Computed values

CH$_{5}$NO$_{2}$ (space group Pc, #7) (1 GPa) was studied in r2SCAN+D3(BJ), where its cell length a equals 3.501 Å, its lattice parameter b equals 4.601 Å, its lattice parameter c equals 8.939 Å, its density equals 1.454 g/cc, its average nearest-neighbor distance ⟨d$_{NN}$⟩ equals 1.099 Å and its min. C–1NN distance equals 1.106 Å. Experimentally, CH5NO2 (Pc) has a = 3.775, b = 4.674, c = 9.095 Å (single crystal, 200 K, single-crystal X-ray diffraction, on the paper's own axes).